gamma-copper(I) chloride, uniaxially strained by +1.5% along [110] by PBE -> volume per atom 20.0 Å3/atom [lab value: unstrained CuCl (F-43m): volume 19.90 Å³/atom (diffraction)]
Al2Se3 [P61] by PBE -> volume per atom 25.6 Å3/atom [lab value: Al2Se3 (Cc): volume 24.63 Å³/atom (diffraction)]
magnesium tin arsenide MgSnAs₂ [R3m, no. 160], uniaxially strained by +1.5% along [0001] by PBEsol -> volume per atom 28.4 Å3/atom
Ti2AgAl [P4/mmm] by PET-OMat-S (machine-learned potential) -> volume per atom 16.6 Å3/atom
wurtzite cadmium oxide by PBE -> volume per atom 17.1 Å3/atom [lab value: CdO (Fm-3m): volume 12.95 Å³/atom (diffraction)]
Zr₇C₃N₄ [C2/m, no. 12], ε_biax = -0.8% in the (001) plane by MACE-MPA-0 (machine-learned potential) -> volume per atom 12.4 Å3/atom
lanthanum manganese aluminum oxide La₂MnAlO₆ [P4/mmm, no. 123], under 4 GPa pressure by CHGNet 0.3.0 (machine-learned potential) -> volume per atom 11.4 Å3/atom
PtCu5Sn6 [C2/m], +2% biaxial strain in the (001) plane by PBEsol -> volume per atom 19.0 Å3/atom
TaWC2 [P3m1] by PET-MAD-S 1.6 (machine-learned potential) -> volume per atom 13.4 Å3/atom
iron cobalt boride FeCoB₂ [Pmn2₁, no. 31], uniaxially strained by -1.5% along [010] by PBEsol -> volume per atom 7.6 Å3/atom
intermetallic WAl [Cmmm, no. 65] by PET-OMat-S (machine-learned potential) -> volume per atom 15.5 Å3/atom
actinium dihydride [Fm-3m, no. 225] by LDA+SOC -> volume per atom 16.2 Å3/atom
cerium cadmium copper oxide CeCdCuO₄ [I4mm, no. 107] by r²SCAN -> volume per atom 12.5 Å3/atom
α-manganese telluride [P6₃/mmc, no. 194], ε_biax = -1% in the (0001) plane by PBE (remark: doubtful) -> volume per atom 23.6 Å3/atom [lab value: unstrained MnTe (P63/mmc): volume 25.25 Å³/atom (diffraction)]
chromium molybdenum nitride CrMoN₂ [Pmm2, no. 25] by MACE-MPA-0 (machine-learned potential) -> volume per atom 9.1 Å3/atom
zincblende aluminum phosphide by SCAN -> volume per atom 20.5 Å3/atom